First-principles data

| Compound | Space group | Theory | Remark | net magnetic moment μ [μB/atom] | experiment |
|---|---|---|---|---|---|
| tetragonal barium titanate | P4mm | r2SCAN | - | 0.00 | - |
| VCr2B2 | Pmma | r2SCAN | - | 0.00 | - |
| BiAsTe | P21/m | PBE | - | 0.00 | - |
| Ti5As6 | P-31c | r2SCAN | - | 0.00 | - |
| Zr3C2 | Fddd | r2SCAN | - | 0.00 | - |
| BaAgIn | P-6m2 | r2SCAN | - | 0.00 | - |
| U3CS | C2 | r2SCAN | the magnetic order is undecided | 0.68 | - |
| BaTaO3 | Pm-3m | r2SCAN | - | 0.00 | - |
| Li2CoCl4 | Cmmm | r2SCAN+U+rVV10 | - | 0.00 | saturation moment per atom = 0.34 μB (powder, in a saturating field, 2.5 K, SQUID magnetisation at 70 kOe) |
| NaSbO2 (sodium antimonite) | C2/c | r2SCAN | - | 0.00 | - |
| TiO2 (titanium dioxide) | P6222 | PBE | - | 0.00 | - |
| Hg2PdI6 | P-1 | optB86b-vdW | - | 0.00 | - |
| LiNi3Fe2O8 | Cm | r2SCAN | - | 0.00 | - |
| ScCrSi | P4/nmm | r2SCAN | - | 0.00 | - |
| Cs3CuO3 | C2/m | r2SCAN+rVV10 | the magnetic order is undecided | 0.29 | - |
| Sr2P2Se6 | P21/c | r2SCAN+rVV10 | - | 0.00 | - |
| Co3Be2Si | P-3m1 | PBEsol | - | 0.00 | - |
| GdZn2 | Imma | r2SCAN | - | 2.58 | - |
| Sr2CuO2Br | R-3m | r2SCANh | - | 0.00 | - |
| ZrFeSiH | P4/mmm | r2SCAN | - | 0.00 | - |
| VMnB3 | Cmcm | r2SCAN | - | 0.00 | - |
| C2N2Se | Cmcm | r2SCAN+D4 | - | 0.00 | - |
| Li3VO4 (lithium orthovanadate) | P-43m | r2SCAN | - | 0.00 | - |
| LiZnPS4 (lithium zinc thiophosphate) | I-4 | r2SCAN+rVV10 | - | 0.00 | - |
| ThCN | C2/c | r2SCAN | - | 0.00 | - |
| Ca(OH)2·H2O | Pmc21 | r2SCAN+rVV10 | - | 0.00 | - |
| In2IrO6 | P42/mnm | r2SCAN | - | 0.00 | - |
| Cs2NiFeO4 | P2221 | r2SCAN+U | - | 0.00 | - |
| Ba2H3PO4(HPO3)2 | P1 | r2SCAN | - | 0.00 | - |
| Mn3Ni8Sb5 | Pm-3m | r2SCAN | - | 0.84 | - |
| Y7Sc2P | R-3m | r2SCAN | - | 0.00 | - |
| KMn2Zn2As3 | P4mm | r2SCAN | - | 0.00 | - |